r2SCAN+rVV10 predicts that AgBi(CO3)2 (space group R-3, No. 148) has a theoretical band gap E_g of 3.1 eV.
r2SCAN+U gives CoGeO3 (space group Fddd) a net magnetization of 0.0 μB/atom.
PBEsol gives Na2RaCdSb2 (space group Pmc21, No. 26) an E_form of -0.6 eV/atom.
HSEsol gives Ba2ZrSnO6 (space group P-3m1, No. 164) a mean atomic volume of 15 Å^3/atom.
r2SCAN predicts that SrFe2O(BO3)2 (space group R-3, No. 148) has an E_form of -2.3 eV/atom.
diffusion Monte Carlo on cohesion (with LDA's fixed nodes) predicts that CsNa2BSe3 (space group Pmmn, No. 59) has a DMC atomization energy per atom of 3.43 eV/atom.
r2SCAN predicts that CoAlSi (space group Cmce, No. 64) (no spin) has an E_form of -0.3 eV/atom.
r2SCANh predicts that RbLuW2O8 (space group Pbcn) has a net magnetization of 0.0 μB/atom.
PBE predicts that BaHo2NiO5 (space group Immm) has an E_form of -2.7 eV/atom.
r2SCAN predicts that Li2PbO3 (lithium metaplumbate) (space group C2/m, No. 12) has a net magnetization of 0.0 μB/atom.
r2SCAN+rVV10 predicts that PtI4 (platinum(IV) iodide) (space group Fdd2, No. 43) has an E_form of 0.0 eV/atom. Measurements on PtI4 (phase not stated) find a formation enthalpy of -18 kcal/mol, or -0.156 eV/atom (298 K).
r2SCAN+rVV10 predicts that KNbSe2 (space group P-6m2) has a net magnetization of 0.0 μB/atom.
r2SCAN gives Na2Ba2La4O9 (space group R-3m, No. 166) a D_calc of 5.81 g/cc, a decomposition energy (negative if stable) of 45 meV atom⁻¹ and a cohesive energy per atom of 5.85 eV/atom.
r2SCAN gives PuCoAl (space group P-62m, No. 189) a mean atomic volume of 17 Å^3/atom.
r2SCAN gives LiLaTi2O6 (space group R32, No. 155) a net magnetization of 0.0 μB/atom.
r2SCAN+rVV10 gives K2CuInP2 (space group Ibam) (remark: the crystal is unstable) an energy released on O2 uptake of 9.66 eV per molecule.
r2SCAN+rVV10 gives Sc2ZrC2Cl2 (space group R-3m, No. 166) a D_calc of 3.98 g/cc, a decomposition energy (negative if stable) of 21 meV atom⁻¹ and a cohesive energy per atom of 6.25 eV/atom.
r2SCAN gives LiFe2P2 (space group P-4m2, No. 115) a net magnetization of 0.0 μB/atom.
PBE predicts that BaPb2F6 (space group P-3m1) has a D_calc of 5.81 g/cc, a decomposition energy (negative if stable) of 137 meV atom⁻¹ and a cohesive energy per atom of 4.38 eV/atom.
HSE06+D3 predicts that KSbS2 (space group Pc, No. 7) has a mean atomic volume of 26 Å^3/atom.
r2SCAN predicts that CsNaCaSiO4 (space group I-4, No. 82) has a D_calc of 3.69 g/cc and a cohesive energy per atom of 5.12 eV/atom.
r2SCAN predicts that PaIrSn (space group F-43m) has a net magnetization of 0.0 μB/atom.
HSE06 predicts that Ge2Te3 (space group R3, No. 146) has a theoretical lowest direct bandgap of 2.25 eV.
r2SCAN predicts that SrTeO2F4 (space group P21/m) has a D_calc of 4.00 g/cc, a decomposition energy (negative if stable) of 76 meV atom⁻¹ and a cohesive energy per atom of 4.12 eV/atom.
r2SCAN predicts that Ba4I3ClF4 (space group P4mm, No. 99) has a net magnetization of 0.0 μB/atom.
DFT (HSE06) predicts that ZnVF4 (space group I41md, No. 109) (start: HSE06) has a HSE06 band gap before the G0W0 quasiparticle correction of 2.49 eV.
r2SCAN predicts that KFeO2 (space group I-42d) has a maximum atomic magnetic moment μ_max of 3.50 Bohr magnetons, a magnetization of 0.00 T and an energy of the lowest non-ferromagnetic order relative to the ferromagnetic state of -441.3 meV per magnetic atom. Experimentally, KFeO2 (Pbca) has an ordered moment of 3.91 μB (for Fe, neutron powder diffraction).
G₀W₀@HSE06 gives rhombohedral lanthanum nickel manganite (space group R-3, No. 148) (start: HSE06) a G0W0 quasiparticle band gap with an HSE06 starting point of 3.30 eV, a minimum spin-conserving direct band gap (HSE06+G0W0) of 3.91 eV, an exchange splitting of the conduction band minimum from G0W0 on top of HSE06 of 0.82 eV and a VBM exchange splitting ΔE_ex (G₀W₀/HSE06) of 0.26 eV. Experiment gives La2NiMnO6 (P21/c) an optical gap of 1.42 eV (assuming direct allowed transitions, at an unstated temperature, from a Tauc plot of absorption, on a polycrystal).
HSE06 predicts that alpha-manganese(II,III) oxide has a theoretical lowest direct bandgap of 2.95 eV and a D_calc of 4.83 g/cc. Experiment gives Mn3O4 (I41/amd) a density of 4.84 g/cm³ (tetragonal, 298 K).
r2SCAN predicts that CeCl2F (space group C2/c) has a shear modulus G of 20 GPa and a Young's modulus E of 53 GPa.
r2SCAN gives Na2ZrWN4 (space group I-4, No. 82) a D_calc of 4.93 g/cc, a decomposition energy (negative if stable) of 11 meV atom⁻¹ and a cohesive energy per atom of 5.33 eV/atom.
r2SCAN predicts that CoSiSe (space group P21/c, No. 14) has a D_calc of 6.16 g/cc and a cohesive energy per atom of 4.28 eV/atom.